Pt₂Ni₃Cu₅ (C2/m), -1.5% uniaxial deformation along [100]
functional: DFT-PBE
energy relative to the unstrained cell: 1.914 meV/atom
uniaxial stress, positive in tension: -3.203 GPa

TiGeO₄ (F4̄3m)
functional: DFT-PBE
density: 2.182 g/cm³
mean distance to the nearest neighbour: 1.772 Å
lattice constant a: 8.251 Å
mean distance from the Ti site to its 4 nearest neighbours: 1.809 Å

HfW₅N₆ (C2/m)
functional: PET-OMat-S (machine-learned potential)
bulk modulus: 247 GPa

Mo3Ti (Pm-3n)
functional: PET-OMat-S (machine-learned potential)
volume: 16 Å³/atom

ordered Mg₀.₄Zn₀.₆O (Cm), +1.5% uniaxial deformation along [100]
functional: DFT (LDA)
longest distance from Zn to its first shell of neighbours: 1.964 Å
mean transverse strain: -0.466 %

TaNbRu₅Co (Immm), -3% uniaxial deformation along [100]
functional: DFT-PBE
lattice constant a: 5.296 Å
lattice constant b: 5.456 Å
lattice constant c: 7.864 Å
density: 12.25 g/cm³
mean distance to the nearest neighbour: 2.648 Å
shortest distance from Ta to its first shell of neighbours: 2.648 Å

Ge₂SiN₄ (P2₁/m), under biaxial strain of +3% in the (001) plane
functional: PBE+D3(BJ)
hole mass (harmonic mean over directions): 1.177 m_e

wurtzite cadmium telluride (P6₃mc), +1.5% uniaxial deformation along [11̄00]
functional: DFT-PBEsol
volume: 34 Å³/atom
observed: unstrained CdTe (F-43m): volume 34.01 Å³/atom (diffraction)

RbAu₃Se₂ (P3̄m1), under biaxial strain of +3.6% in the (0001) plane
functional: revPBE
electron effective mass: 0.35 m_e

V2NbTa2C5 (Immm), +1.2% uniaxial strain along [010]
functional: DFT-PBE
theoretical band gap: 0.0 eV

CrMn₂GaN (P4/mmm)
functional: DFT (LDA)
magnetic moment: 0.4 μB/atom

CaSi2 (P4332)
functional: DFT-PBE
volume: 22 Å³/atom
observed: CaSi2 (P-3m1): volume 22.25 Å³/atom (diffraction)

CuScAsCl, nanosheet
functional: DFT (LDA)
density of states within about 0.2 eV of the Fermi level: 0.945 states/eV per atom

Cu₂HgCl₄ (I4̄2m)
functional: PBEsol0
theoretical smallest direct gap: 1.572 eV

HfN (hafnium nitride) (P6₃/mmc)
functional: DFT-PBEsol
lattice constant a: 3.131 Å
lattice constant c: 5.400 Å
density: 13.95 g/cm³
mean distance to the nearest neighbour: 2.256 Å
shortest distance from N to its first shell of neighbours: 2.256 Å
longest distance from N to its first shell of neighbours: 2.256 Å
observed: HfN (cubic, Fm-3m): density 13.9 g/cm³

ordered BaZr₀.₅Ti₀.₅O₃ (Amm2), -1% uniaxial deformation along [100]
functional: LDA+U
electron effective mass: 0.67 m_e

orthorhombic nickel germanide (Pnma), [010]–[001] shear strain: +4.5%
functional: RPBE
density of states within about 0.2 eV of the Fermi level: 0.305 states/eV per atom

ordered Rb₀.₅K₀.₅CdF₃ (Fm3̄m)
functional: SevenNet-l3i5 (machine-learned potential)
shear modulus (Hill average): 23.10 GPa
Young's modulus (Hill average): 60.91 GPa
elastic constant C11: 106.2 GPa
elastic constant C12: 30.80 GPa
elastic constant C44: 16.45 GPa
Poisson's ratio (Hill average): 0.319

VMoS₄ (P6̄m2)
functional: PBE+D3(BJ)
density: 4.514 g/cm³
mean distance to the nearest neighbour: 2.372 Å
lattice constant a: 3.146 Å
lattice constant c: 11.81 Å
mean distance from the V site to its 6 nearest neighbours: 2.347 Å

Si₃P₄ (P31c)
functional: PET-OMat-S (machine-learned potential)
bulk modulus: 63 GPa

luberoite (Pt₅Se₄), under biaxial strain of -3% in the (001) plane
functional: DFT-r2SCAN
density of states within about 0.4 eV of the Fermi level: 0.285 states/eV per atom
energy relative to the unstrained cell: 27.75 meV/atom
mean in-plane stress, positive in tension: -8.203 GPa

HfSiO4 (Cmmm)
functional: DFT (LDA)
volume: 10 Å³/atom
observed: HfSiO4 (I41/amd): volume 10.73 Å³/atom (diffraction)

HfZrO4 (P-4m2)
functional: DFT-r2SCAN
remark: doubtful
hole mass (harmonic mean over directions): 1.308 m_e

ordered ZnSn₀.₅Si₀.₅O₃ (R3), under biaxial strain of -2.4% in the (0001) plane
functional: DFT-r2SCAN
electron effective mass: 0.30 m_e

VHfS₄ (P2/m)
functional: r2SCAN+D3(BJ)-ATM
density of states within about 0.2 eV of the Fermi level: 0.338 states/eV per atom
spin polarisation near the Fermi level: 88.75 %
largest spin moment on one atom: 1.135 μB

Ni6SbSe2 (I4mm)
functional: MACE-MPA-0 (machine-learned potential)
volume: 14 Å³/atom

GaScO₃ (I4/mcm)
functional: DFT-PBEsol
remark: doubtful: it includes the strain energy of another functional's geometry
formation energy: -2.1 eV/atom

SnGeO₃ (R32)
functional: MACE-MPA-0+D3(BJ) (machine-learned potential)
formation energy: -1.5 eV/atom

PbGeO2 (Cmc21)
functional: HSE06@PBE
theoretical band gap: 2.3 eV

ordered Ta₀.₂₅Nb₀.₇₅C (Pmmm)
functional: TPSS
density of states within about 0.2 eV of the Fermi level: 0.342 states/eV per atom

hexagonal close-packed osmium, under an applied pressure of 2.5 GPa
functional: DFT-r2SCAN
volume: 14 Å³/atom
observed: Os (P63/mmc) at ambient pressure: volume 13.99 Å³/atom (diffraction)

hexagonal diamond silicon, under biaxial strain of +1.2% in the (0001) plane
functional: DFT (LDA)
volume: 20 Å³/atom
observed: unstrained Si (Fd-3m): volume 20.02 Å³/atom (diffraction)